Calculated properties

PBE gives CdHgSeTe in R3m a lowest optical phonon at the zone centre (negative if imaginary) of 25.65 cm⁻¹.
LDA gives Zn$_2$SSe in P3m1 (+1.5% biaxial strain in the (0001) plane, other dimensions held) (remark: without LO-TO splitting) a highest zone-center phonon of 302 cm⁻¹.
As measured, unstrained Si (4-layer polytype, P63/mmc) has a highest zone-centre phonon of 516 cm⁻¹ (powder, Raman at room temperature). SCC-DFTB (tight binding) gives hexagonal diamond Si (+2.4% uniaxial strain along [1-100], other dimensions held) (remark: without LO-TO splitting) a highest zone-center phonon of 502 cm⁻¹.
PBE gives frohbergite (FeTe$_2$) (-2% uniaxial strain along [010]) a longest distance from Te to its first shell of neighbours of 2.566 Å and a mean transverse strain of 0.326 %.
RPBE predicts that TiTaO$_4$ in I$\bar{4}$m2 (at 12 GPa) has a density of states within about 0.2 eV of the Fermi level of 0.483 states/eV per atom.
MACE-MPA-0 (machine-learned potential) gives MgPd3 in Cmmm a volume of 15.8 Å³ per atom.
MACE-MPA-0 (machine-learned potential) predicts that Ti$_8$Si$_5$Ge$_3$ in Pm has a bulk modulus of 137 GPa.
PBEsol predicts that Na2HI in P4/mmm (at 1 GPa) has an electron effective mass of 0.47 electron masses.
PET-OMat-S (machine-learned potential) gives BaPbZr$_2$O$_6$ in Pmm2 (-1.2% uniaxial strain along [100]) a volume of 15.1 Å³ per atom.
HSE03 gives a sheet of WMoTe$_4$ a theoretical band gap of 1.38 eV.
PBEsol gives WS$_3$ in Imma (+2% biaxial strain in the (010) plane) a volume of 19.4 Å³ per atom.
PBEsol predicts that Mg3FeSi2O8 in Pmc21 has a largest spin moment on one atom of 3.572 μB.
PBE gives Mg$_2$SSe in P$\bar{4}$m2 (+2.4% biaxial strain in the (001) plane) a volume of 25.2 Å³ per atom.
r²SCAN+D3(BJ) predicts that BiTeCl in P63mc (+1.5% uniaxial strain along [0001], other dimensions held) (remark: without LO-TO splitting) has a highest zone-center phonon of 194 cm⁻¹.
LDA (VWN) predicts that MoReSe$_3$Te in P3m1 has a magnetic moment of 0.00 μB per atom.
PBE0@PBE predicts that PdSeO$_4$ in C2/c (+3.6% shear strain between [100] and [010]) has a theoretical smallest direct gap of 4.016 eV.
PET-OMAD-S (machine-learned potential) predicts that TiCu in R$\bar{3}$m has a lowest optical phonon at the zone centre (negative if imaginary) of 110.1 cm⁻¹.
In experiments on CuGaO2 (R-3m), the volume is 11.32 Å³/atom (diffraction). PBE+D3(BJ) predicts that 2H-CuGaO2 in P63/mmc has a volume of 11.2 Å³ per atom.
PBE gives BiSeCl in Pnma (at 6 GPa) a density of 7.013 g/cm³, a mean distance to the nearest neighbour of 2.823 Å, a shortest distance from Bi to its first shell of neighbours of 2.780 Å, a longest distance from Bi to its first shell of neighbours of 3.010 Å and a change in volume of -26.74 %.
HSE06@PBE predicts that NaLiS2 in P63/mmc (-3% biaxial strain in the (0001) plane) has a theoretical smallest direct gap of 1.713 eV.
PBE gives In$_2$GaAlO$_6$ in R3 (+2.4% uniaxial strain along [1-100], other dimensions held) an electron effective mass of 0.20 electron masses.
PBEsol gives MgPbAl$_4$O$_8$ in F$\bar{4}$3m (remark: doubtful) a hole mass (harmonic mean over directions) of 1.846 m_e.
PET-OMat-S (machine-learned potential) gives Hf$_3$Ti$_2$N$_5$ in R$\bar{3}$m (+1% uniaxial strain along [0001]) an energy relative to the unstrained cell of 1.119 meV/atom and a uniaxial stress, positive in tension of 3.240 GPa.
Experiment gives SiC (3C, F-43m) a formation enthalpy of -62.7 kJ/mol (298 K). AM05 gives SiC in Pmma (remark: doubtful: it includes the strain energy of another functional's geometry) a formation energy of 0.47 eV per atom.